First-principles data

Pd2GaVO4 (space group R-3m, rhombohedral)
functional: r2SCAN, from the optical spectrum
intraband plasma frequency: 3.26 eV

3R-CuCrO2
functional: r2SCAN
net spin moment: 0.00 μ_B/atom

Cs3InV2O8 (space group P-3m1, trigonal)
functional: r2SCAN
E_form: -2.39 eV/atom

CrB2 (space group P6_3/mmc, hexagonal)
functional: r2SCAN
E_form: -0.34 eV/atom
observed: CrB2 (C32, hexagonal, P6/mmm): formation enthalpy -31 kcal/mol

Rb3AsTe3 (space group C2/c, monoclinic), (3 1 -1)-oriented surface
functional: r2SCAN+rVV10
surface energy γ: 0.26 J/m²

KCoAs (space group P4/nmm)
functional: r2SCAN
maximum local magnetic moment: 0.94 μB
saturation magnetisation μ_0M_s: 0.00 T
magnitude of the spin polarisation P at the Fermi energy: 0.00 %
energy change from FM to the most stable non-FM ordering: -20 meV per magnetic atom

Si3N4 (space group C2/m, monoclinic)
functional: HSE06
theoretical smallest valence-to-conduction band separation at the same k-point: 5.15 eV
observed: Si3N4 (c (cubic), Fd-3m): band gap 4.8 eV

BeB2CN4 (space group I-4, tetragonal), (1 0 0)-oriented surface
functional: r2SCAN
surface energy γ: 4.94 J/m²

Mg3NiO4 (space group R-3m, rhombohedral)
functional: r2SCAN+U
average volume per atom: 9.2 Å3/atom

Zr6TiN6H2 (space group R-3m)
functional: r2SCAN
density ρ: 6.79 g/cm³
energy relative to competing phases: 30 meV atom⁻¹
cohesive energy: 6.47 eV/atom
D(E_F): 0.31 per eV per atom

TiV2B2N (space group Pmmn, orthorhombic)
functional: r2SCAN
average volume per atom: 9.2 Å3/atom

MnNi4Ga2Al (space group R-3m, rhombohedral), (0001)-oriented surface
functional: r2SCAN
surface energy γ: 1.83 J/m²

Ba2ZrTeO6 (space group Fm-3m, cubic)
functional: r2SCAN
E_form: -2.69 eV/atom

ThB4 (space group P4/mbm, tetragonal)
functional: phonons alone in PBEsol, at 300 K
electron mean free path at 300 K: 18.2 nm

NaGeTe2 (space group P2/c), (010) surface
functional: r2SCAN+rVV10
surface energy γ: 0.34 J/m²

Cs2NaZrTeI5 (space group I4, tetragonal)
functional: r2SCAN+rVV10
average volume per atom: 41.8 Å3/atom

K3BSe3 (space group P6_3/m, hexagonal), (0001)-oriented surface
functional: r2SCAN
surface energy γ: 0.18 J/m²

WMo6 (space group R-3m, rhombohedral), (11-26)-oriented surface
functional: r2SCAN+D4
surface energy γ: 3.68 J/m²

NbTcB3 (space group Cmcm, orthorhombic)
functional: r2SCAN
average volume per atom: 9.5 Å3/atom

Tl2VO3 (space group P2_1/m, monoclinic)
functional: Slack's formula on r2SCAN+U's elastic constants
lattice thermal conductivity estimated with the Slack equation at 300 K: 0.5 W m-1 K-1

Gd3GaO6 (space group Cmc2_1, orthorhombic)
functional: r2SCAN
theoretical E_gap: 4.14 eV

Zr7TaN8 (space group Fm-3m, cubic)
functional: anisotropic Eliashberg theory in r2SCAN
Tc within anisotropic Migdal-Eliashberg theory at the r2SCAN level: 18.3 K

La2Cu2In (space group P4/mbm)
functional: r2SCAN with the coupling to phonons
γ (r2SCAN): 13.80 mJ/(mol K²)

TaBe2 (space group Fd-3m, cubic), spin-orbit: if heavy
functional: Eliashberg theory (on r2SCAN's linear response, with PBEsol's spin-orbit correction)
r2SCAN superconducting transition temperature from isotropic Eliashberg theory including any spin-orbit correction: 0.0 K
superconducting transition temperature from anisotropic Eliashberg theory in r2SCAN, including any correction for spin-orbit coupling: 0.0 K
r2SCAN e-ph coupling parameter λ (incl. SOC correction, if any): 0.30
logarithmic average phonon frequency ω_log in r2SCAN, including any spin-orbit correction: 23.4 meV
Sommerfeld constant from r2SCAN with any spin-orbit coupling correction included: 3.68 mJ/(mol K²)
λ_ep⟨(ħω)²⟩ in r²SCAN, including any correction for spin–orbit coupling: 385 meV²

WP (space group I4_1md, tetragonal)
functional: r2SCAN
theoretical E_gap: 0.00 eV
observed: WP (Pnma): band gap 0 eV (a metal, no gap)

Zr3NiAl2N (space group Fd-3m)
functional: r2SCAN
density ρ: 6.12 g/cm³
energy relative to competing phases: -50 meV atom⁻¹
cohesive energy: 5.87 eV/atom
D(E_F): 0.27 per eV per atom

InGa2As3 (space group I-4m2, tetragonal)
functional: r2SCAN+rVV10
shear modulus G: 39 GPa
elastic modulus (E): 99 GPa

HgCd2BeTe4 (space group P-4m2, tetragonal)
functional: r2SCAN with spin-orbit coupling
r2SCAN spin splitting at the valence band maximum: 0.000 meV
r2SCAN k-linear spin-splitting coefficient at the VBM: 0.09 eV Å
proportion of Rashba-type spin texture at the VB edge calculated with r²SCAN: 0.00 %
CBM spin splitting (r2SCAN): 0.000 meV
r²SCAN linear spin-splitting constant α_CBM: 0.23 eV Å

SrScO(BO3) (space group Pnma, orthorhombic)
functional: HSE06
theoretical E_gap: 5.94 eV

WRe6Pt (space group P-6m2, hexagonal)
functional: r2SCAN
net spin moment: 0.00 μ_B/atom

KFePt2O6 (space group P-31m, trigonal)
functional: r2SCAN+U
incompressibility: 56 GPa

Zn2MnF6 (space group I4/m, tetragonal)
functional: r2SCAN+U
incompressibility: 67 GPa